{"formula": "YRu2Si2", "sg": "I4/mmm", "xc": "DFT (PBEsol)", "computed bandgap [eV]": 0.00}
{"formula": "GaAlO3", "sg": "R3c", "case": "gallium-site indium (In_Ga), 1 in 8", "xc": "MACE-MPA-0 (machine-learned potential)", "ΔE_sub [eV]": 1.34}
{"formula": "zinc-blende boron antimonide", "xc": "AM05", "longitudinal sound speed in the polycrystalline material [km s⁻¹]": 5.990, "aggregate shear-wave velocity VS [km s⁻¹]": 3.752, "Debye temperature from elastic constants [K]": 470.2}
{"formula": "HfSnS4", "sg": "P2/m", "case": "Sc substituting for Hf, under +1.5% of biaxial strain in the (100) plane ({0001} on the underlying hexagonal axes), 1 in 4", "xc": "PBE+D3(BJ)", "ΔE_sub [eV]": 0.44}
{"formula": "In2GaAl3SbAs5", "sg": "Cm", "xc": "DFT (PBEsol)", "computed bandgap [eV]": 0.49}
{"formula": "InGa2As2Sb", "sg": "P3m1", "case": "arsenic-site tellurium (Te_As) (next to 1 Ga and 3 In), 25% Te", "xc": "BLYP", "electronic DOS in a window of about ±0.4 eV centered on the Fermi energy [states/eV per atom]": 0.242}
{"formula": "Si2CGe", "sg": "P3m1", "case": "(11-20) surface, 6.8 Å film", "xc": "DFT (PBEsol)", "IP [eV]": 4.48}
{"formula": "antifluorite Rb2Se", "sg": "Fm-3m", "case": "(110) surface, 11.5 Å film", "xc": "DFT (PBE)", "CBM depth below vacuum [eV]": 1.80}
{"formula": "α-cobalt metal", "case": "(0001) surface, 18.1 Å film", "xc": "DFT (PBEsol)", "WF [eV]": 5.09, "expt.": "work function = 5.1 eV (hcp, (0001) face, 300 K, photoemission)"}
{"formula": "TiIrO4", "sg": "P21/c", "xc": "SevenNet-l3i5 (machine-learned potential)", "bulk modulus B [GPa]": 233}
{"formula": "GeSi5N8", "sg": "Pm", "case": "neutral argon interstitial (Ar_i), 28-atom cell, from the pure elements", "xc": "LAK", "remark": "doubtful: it includes the strain energy of another functional's geometry", "E_form [eV]": 3.57}
{"formula": "TiWN", "sg": "P3m1", "case": "(11-20) surface, 6.0 Å film", "xc": "DFT-LDA", "electronic DOS in a window of about ±0.2 eV centered on the Fermi energy [states/eV per atom]": 0.700}
{"formula": "Bi3Te2S", "sg": "P-3m1", "case": "B substituting for S, 25% B", "xc": "revPBE+D3(BJ)", "remark": "doubtful", "total spin magnetic moment of the cell [μ_B]": 0.115, "highest spin moment of any atom [μ_B]": 0.021}
{"formula": "cubic gallium mononitride", "case": "neutral nitrogen-site vacancy (V_N), 32-atom cell, Ga-rich", "xc": "MACE-MPA-0 (machine-learned potential)", "E_form [eV]": 2.35}
{"formula": "WMoSe4", "sg": "P-6m2", "case": "neutral selenium-site vacancy (V_Se) (next to 3 W), 24-atom cell", "xc": "HSE06@PBE", "computed maximum bandgap in the neighbourhood of the Fermi energy [eV]": 1.076, "computed ε(lowest unoccupied) − ε(highest occupied) [eV]": 1.076, "expt.": "Mo0.5W0.5Se2 (monolayer, P63/mmc): optical gap = 1.57 eV (monolayer, 300 K, photoluminescence)"}
{"formula": "In2BP2As", "sg": "I-4m2", "case": "neutral In-on-As antisite, 30-atom cell, from the pure elements", "xc": "DFT-LDA", "remark": "doubtful: it includes the strain energy of another functional's geometry", "E_form [eV]": 1.29}